Crystal & Symmetry & Case & lab value & Theory & Volume per atom [A^3/atom] \\
\hline
InSbTe3 & R3m & - & - & r²SCAN+rVV10 & 32 \\
triclinic lanthanum yttrium molybdenum nitride (LaYMo2N6) & P1 & - & - & r²SCAN & 16 \\
triclinic scandium oxide (Sc3O5) & P-1 & - & - & r²SCAN & 11 \\
orthorhombic calcium oxide (Ca3O2) & Fddd & - & - & r²SCAN & 18 \\
Hg5GaP2O & P-1 & - & - & r²SCAN+rVV10 & 23 \\
monoclinic SiO2 & C2/m & spin polarization neglected & SiO2 (P3221): volume 13.03 Å³/atom (diffraction) & r²SCAN+rVV10 & 14 \\
rhombohedral Zr3Ti2Mn3 intermetallic & R3m & spin polarization neglected & - & r²SCAN & 17 \\
rhombohedral HfTa2W4 intermetallic & R-3m & spin polarization neglected & - & r²SCAN & 17 \\
hexagonal sodium calcium antimonide (NaCaSb) & P-62m & - & - & r²SCAN & 29 \\
tetragonal AgBO2 & I-4m2 & - & - & r²SCAN & 10 \\
rhombohedral Co3Ni2Cu8 intermetallic & R-3m & - & - & r²SCAN & 11 \\
monoclinic palladium hafnium oxide (PdHf2O5) & P2/m & - & - & r²SCAN & 13 \\
triclinic niobium tungsten telluride (NbWTe4) & P-1 & - & - & r²SCAN & 27 \\
triclinic BiLi2IO5 & P-1 & - & - & r²SCAN & 13 \\
triclinic magnesium scandium oxide (Mg2Sc2O5) & P-1 & - & - & r²SCAN & 11 \\
monoclinic barium yttrium titanium oxide (BaY2TiO6) & Pc & - & - & r²SCAN & 14 \\
trigonal VSiF7 & P-3 & - & - & r²SCAN+U+rVV10 & 15 \\
rhombohedral indium aluminum oxide (InAlO3) & R3c & - & - & HSE06 & 10 \\
monoclinic Cu2SiO6Se & P21/c & - & - & r²SCAN+rVV10 & 12 \\
AuF2 & Immm & - & - & r²SCAN & 16 \\
Nd2Pd3Sb4 & Pnma & - & - & r²SCAN+rVV10 & 23 \\
Cu2Se3 & P3m1 & - & - & r²SCAN+rVV10 & 20 \\
LaGeP2 & C2/m & - & - & r²SCAN+rVV10 & 22 \\
Sr3HfO5 & P-4n2 & - & - & r²SCAN & 16 \\